First-principles data

crystal, space group, case, theory, calculated bandgap energy [eV], measured
GeSi5C2, "Pmm2, orthorhombic", "+3.6% [100] uniaxial strain, lateral dimensions fixed", PBEsol, 0.00, -
SbRh3, "Pm-3m, cubic", "biaxial ε_∥ = +2.4%, (001) plane", WC+SOC, 0.00, -
Sc2InGaO6, "P-3m1, trigonal", pressurized to 6 GPa, HSE06, 4.02, -
HgZn3Te4, "R3m, rhombohedral", -, HSE06, 1.21, -
hafnium(IV) selenide, "Pbca, orthorhombic", -, LDA, 0.77, "HfSe2 (1T octahedral layered, P-3m1): band gap = 1.13 eV"
ScAlN2, "P4/nmm, tetragonal", pressurized to 1.5 GPa, WC, 0.18, -
MgBe5S2Te4, "P3m1, trigonal", [0001] axis strained uniaxially by +1.5%, r2SCAN, 1.10, -
Ga3Al2N4As, "Cm, monoclinic", -, AM05, 0.00, -
CuInAl3GaO8, R3m, -, HSE06, 1.46, -
lithium metavanadate, "Cm, monoclinic", -, HSE06, 4.26, "LiVO3 (C2/c): band gap = 3.1 eV (powder, 295 K, diffuse reflectance)"
Cs4BaSr3Bi4, "I-42m, tetragonal", -, r2SCANh, 1.46, -
hexagonal dilithium peroxide, "P63/mmc, hexagonal", "+2% biaxial strain parallel to (11-20), zero out-of-plane strain", GLLB-SC, 4.32, "unstrained LiO (P63/mmc): optical gap = 3.0 eV (powder, 295 K, UV/Vis diffuse reflectance)"
K2CdSnS4, I-42m, at 6 GPa, HSE06, 3.39, K2CdSnS4 (monoclinic) at ambient pressure: band gap = 2.2 eV
InAlSb2, P3m1, -, HSE06, 0.95, -
wurtzite magnesium telluride, -, pressurized to 3 GPa, r2SCAN, 3.51, "MgTe (β, wurtzite, P63mc) at ambient pressure: band gap = 3.49 eV (direct)"
Y2CuAu, "Fm-3m, cubic", -, r2SCAN+SOC, 0.00, -
Nb2Co3Ni3, "C222, orthorhombic", -, PBEsol+DMFT, 0.00, -
CaAgSb, "P63mc, hexagonal", -, r2SCAN, 0.38, -
Al4CN2O, "I-42m, tetragonal", pressurized to 3 GPa, DD-r2SCANH, 3.74, -
HfZr3Ga2, "Fmm2, orthorhombic", -, HSE06, 0.00, -
Mo3WO12, "P1, triclinic", "+3% biaxial strain parallel to (001), zero out-of-plane strain", r2SCAN, 1.76, -
In3AlAs3Sb, "R3m, rhombohedral", -, r2SCAN+D4, 0.00, -
Ga5P3Se3, Pmm2, -, PBEsol, 0.63, -
Ta3Fe, "P4/mmm, tetragonal", -, HSE06, 0.00, -
Mg4YSc3Ir2, "Amm2, orthorhombic", "biaxial ε_∥ = -2.25%, (010) plane", vdW-DF-cx, 0.00, -
PtPdSe4, C2/m, +0.75% biaxial strain in the (100) plane, rVV10, 0.00, -
BaZnOSe, "P3m1, trigonal", cell parameters taken from BaZnOTe, HSE06, 2.48, -
bismuthinite (bismuth trisulfide), -, -, DD-RSH-CAM+SOC, 1.47, band gap = 1.3 eV (orthorhombic)
nitrosyl fluoride, "P212121, orthorhombic", -, rVV10, 2.69, -
CeAgGe, "P63mc, hexagonal", -, HSE06, 0.00, -
CrGaS3, "Cmc21, orthorhombic", -, HSE06, 1.99, -
Sc2CuAl, "P4/mmm, tetragonal", -, PBEsol, 0.00, -